Simulation summary

At the HSE06 hybrid DFT level, SnI2·2H2O (I-4m2) shows a calculated Eg^dir of 1.49 eV.
According to HSE06+D3, ordered In0.5Al0.5Cl2 (I4_1/a) has a calculated Eg^dir of 5.11 eV, a ρ_calc of 2.57 g/cm3 and an energy above the convex hull of competing phases of 17 meV atom⁻¹.
According to HSE06 hybrid DFT, Pb(SCN)2 (P-4m2) has a calculated Eg^dir of 3.27 eV.
At the HSE06 hybrid DFT level, TlAsTe2 (R-3m) shows a calculated Eg^dir of 0.69 eV.
At the HSE06 hybrid DFT level, Pb2PoSe (P4/mmm) shows a calculated Eg^dir of 0.38 eV.
According to HSE06 hybrid DFT, Cs2TlYCl6 (Fm-3m) has a calculated Eg^dir of 5.01 eV.
At the r2SCAN meta-GGA level, LiAgHgI4 (P222) shows a calculated Eg^dir of 1.65 eV.
At the r2SCAN meta-GGA level, LaBr3(ClO2)2 (C2/m) shows a calculated Eg^dir of 1.94 eV.
At the HSE06 hybrid DFT level, Cd2AlSbSe2 (Imm2) shows a calculated Eg^dir of 1.42 eV, a ρ_calc of 5.09 g/cm3 and an energy above the convex hull of competing phases of -1 meV atom⁻¹.
At the HSE06 hybrid DFT level, Zn2Mo3O8 (P6_3mc) shows a calculated Eg^dir of 2.93 eV. Experiment gives it a smallest direct gap of 1.9 eV (single crystal, photoelectrochemical photocurrent spectrum).
According to HSE06 hybrid DFT, KSnVO4 (Cmcm) has a calculated Eg^dir of 3.11 eV.
According to r2SCAN meta-GGA, RbThTeF3 (P3m1) has a calculated Eg^dir of 2.59 eV.
According to HSE06 hybrid DFT, K5CuSb2 (P63/mmc) has a calculated Eg^dir of 1.22 eV.
According to HSE06 hybrid DFT, CuAlSi2As4 (I-42m) has a calculated Eg^dir of 0.89 eV and a ρ_calc of 4.38 g/cm3.
At the HSE06 hybrid DFT level, K2TlCl3 (C2/m) shows a calculated Eg^dir of 4.78 eV and a calculated Eg^SOC of 4.04 eV.
At the HSE06 hybrid DFT level, BeBrCl (C2/m) shows a calculated Eg^dir of 7.23 eV.
At the HSE06 hybrid DFT level, CsReCl4 (P4/mmm) shows a calculated Eg^dir of 2.84 eV.
According to HSE06 hybrid DFT, alamosite (lead(II) metasilicate) has a calculated Eg^dir of 4.27 eV.
At the vdW-DF-cx level, Bi2SnTe4 (R-3m) shows a calculated Eg^dir of 0.28 eV.
According to HSE06 hybrid DFT, Rb2K2BeAs2 (R-3m) has a calculated Eg^dir of 1.60 eV.
According to HSE06 hybrid DFT, KAu3Te2 (P-3m1) has a calculated Eg^dir of 1.97 eV.
At the HSE06 hybrid DFT level, Ag2GeBr6 (C2/m) shows a calculated Eg^dir of 1.64 eV.
At the HSE06 hybrid DFT level, KSnBr3 (Cmcm) shows a calculated Eg^dir of 2.89 eV.
According to HSE06 hybrid DFT, KCuS (Pnma) has a calculated Eg^dir of 2.99 eV.
According to HSE06 hybrid DFT, Na6OS2 (P-62m) has a calculated Eg^dir of 2.54 eV.
According to HSE06 hybrid DFT, orthorhombic lanthanum orthotantalate has a calculated Eg^dir of 5.03 eV.
According to r2SCAN meta-GGA, KSmHf2O6 (Pmc2_1) (ISPIN = 1) (remark: 4f levels left out) has a calculated Eg^dir of 5.03 eV.
At the DFT (PBE) level, Li6PCl3 (P3m1) shows a calculated Eg^dir of 1.82 eV.
According to HSE06 hybrid DFT, Cs4ZrTe3Se (Pnma) has a calculated Eg^dir of 3.10 eV.
At the HSE06 hybrid DFT level, Ba2ZrO3F2 (I-4m2) shows a calculated Eg^dir of 4.65 eV.
According to r2SCAN meta-GGA, BaHgO2 (R-3m) has a calculated Eg^dir of 3.08 eV.
At the HSE06 hybrid DFT level, CaZn2P2 (P-3m1) shows a calculated Eg^dir of 1.93 eV.